Simulation summary

Crystal, Space group, Case, Method, Remark, Calculated bandgap energy [eV], lab value
Y2FeAlO6, Fm-3m, at 10 GPa, GGA-PBE, -, 0.00, -
AlAgRuW, No. 216, -, r²SCAN+rVV10, -, 0.00, -
MoZrSTe3, No. 156, -, rev-vdW-DF2, -, 0.00, -
KYZn2Sb2, Pmm2, at 3 GPa, DFT-LDA, -, 0.00, -
ordered CuIn0.5Al0.5O2, No. 164, -1.5% uniaxial strain parallel to [0001], HSE, -, 2.06, -
Al2YLaO6, No. 121, -, r²SCAN, -, 4.20, -
Nb3Te4, P63/m, -2% uniaxial strain along [1-100], r²SCAN, -, 0.00, "unstrained Nb3Te4 (Nb3Te4 type, P63/m): band gap = 0 eV (a metal, no gap)"
V2ZrNbSi4, No. 25, -, revPBE, -, 0.00, -
Sb2SeTe2, -, sheet, HSE06@PBE, -, 0.96, -
Sc2YLaO6, No. 8, +1.5% uniaxial strain parallel to [100], HSE, -, 4.85, -
Fe4NaSb12 skutterudite, -, "+4.5% biaxial strain in (001), no Poisson relaxation", GGA-PBE, -, 0.00, "unstrained Fe4NaSb12 (Im-3): band gap = 0 eV (a metal, no gap)"
FeCo, No. 164, -, PW91, doubtful, 0.00, "FeCo (phase not stated): band gap = 0 eV (metallic, no gap)"
TiB, No. 123, -, GGA-PBE, -, 0.00, "TiB (Pnma): band gap = 0 eV (a metal, no gap)"
MoWN, No. 109, -2% uniaxial strain parallel to [110], GGA-PBE, -, 0.00, -
CuBF4, No. 63, -, RPBE, -, 2.08, -
alpha-SnCsI3, -, +1% uniaxial strain parallel to [001], HSE, -, 0.83, -
Al2PAs, P3m1, -3% biaxial strain in the (11-20) plane, HSE06@PBE, -, 1.68, -
ZrTa, Cmmm, -, r²SCAN, -, 0.00, -
Sn2BiKO6, No. 123, -, PBE0, -, 4.07, -
Ta2WMoS8, Cm, +0.8% biaxial strain in the (001) plane, rev-vdW-DF2, -, 0.00, -
In2S3, No. 167, -, PBE+D3, -, 0.54, "In2S3 (β, I41/amd): band gap = 2.0 eV"
η-Hf3N2, -, +2% uniaxial strain parallel to [0001], GGA-PBE, -, 0.00, -
Ag2Li3F5, No. 71, -, PBEsol+D3(BJ), -, 0.84, -
Cr2MgO4, No. 227, with the lattice vectors of MgTi2O4, GGA-PBEsol, -, 0.89, "Cr2MgO4 (Fd-3m): band gap = 3.47 eV (nanostructure, UV-vis absorbance)"